## half-Heusler LuNiSb (F4̄3m, cubic), pressure: 8 GPa
PBEsol results
calculated energy gap: 0.2 eV

## C₅Bi₄ (R3c, rhombohedral)
rVV10 results
remark: without LO-TO splitting
highest Γ-point phonon frequency: 971 cm-1

## TiMn₂Ga (Fm3̄m, cubic), (001) plane strained biaxially by -2.4%
MGGAC results
remark: doubtful
net magnetic moment μ: 1.2 μ_B/atom

## Ru₄NiAu (P4/mmm, tetragonal)
MACE-MPA-0 (machine-learned potential) results
elastic modulus C44: 86.36 GPa
Hill-averaged Poisson ratio: 0.292
aggregate compressional wave velocity VP: 4.955 km/s
polycrystalline shear wave velocity: 2.688 km/s
θD^el: 368.8 K

## Ta₃S₂ (I4/mmm, tetragonal)
vdW-DF-cx results
remark: without LO-TO splitting
highest Γ-point phonon frequency: 297 cm-1

## aurous sulfide (Pn3̄m, cubic), -0.8% axial strain in the [111] direction
r²SCAN results
mean atomic volume: 24 Å³ per atom
measured: unstrained Au2S (Pn-3m): volume 21.09 Å³/atom (diffraction)

## BaMgO₂ (Pnma, orthorhombic)
LDA results
remark: doubtful: it includes the strain energy of another functional's geometry
formation energy: -3.0 eV atom⁻¹

## boron monoselenide (P3̄m1, trigonal), in the unit cell of BS
G0W0+BSE results
refractive index at 589 nm including excitonic effects: 2.830